When Fe2CoNi in P4/mmm ((001)-plane biaxial strain: +1%) is calculated with MEAM (force field), the V/N is 11.5 A^3/atom.
We ran WC on KNaH2Te2 in Pm (uniaxial strain ε = +2.4% along [010]) and found that its V/N is 26.2 A^3/atom.
When Co9Ag in Amm2 is calculated with EAM (force field), the V/N is 11.8 A^3/atom.
We ran MACE-MPA-0 (machine-learned potential) on MgPbF6 in P4/mmm (P = 3 GPa) and found that its V/N is 17.9 A^3/atom. As measured, MgPbF6 (R-3) at ambient pressure has a volume of 13.88 Å³/atom (diffraction).